[r²SCAN+rVV10+SOC] ReO3-type CaHfF6: V/N = 19 Å³ per atom
[LDA] ReRh2 [Cmcm]: V/N = 14 Å³ per atom
[vdW-DF-C09] AgCuO2 [Pmmm]: V/N = 13 Å³ per atom [expt.: AgCuO2 (R-3m): volume 12.39 Å³/atom (diffraction)]
[r2SCAN] Na6OS2 [P-3m1]: V/N = 18 Å³ per atom
[HSE06] SrAl3Si [I4mm]: V/N = 21 Å³ per atom
[PET-MAD-S 1.6 (machine-learned potential)] CdZn3S3Te [P3m1], +0.75% uniaxial strain along [1-100]: V/N = 23 Å³ per atom
[MACE-MPA-0 (machine-learned potential)] Y3Ni2O6 [I4/mmm]: V/N = 12 Å³ per atom
[mBEEF] Ni2CuAl [I4/mmm], +1% biaxial strain in the (001) plane: V/N = 11 Å³ per atom
[rVV10] WSnS2Se2 [P-3m1]: V/N = 23 Å³ per atom
[PBEsol] Lu2ScZrP4 [P2/m]: V/N = 19 Å³ per atom
[LDA] CsCl2 [C2/m]: V/N = 34 Å³ per atom
[PBEsol] B2 RuAl [Pm-3m], -3.6% uniaxial strain along [001]: V/N = 13 Å³ per atom [expt.: unstrained RuAl (Pm-3m): volume 13.39 Å³/atom (diffraction)]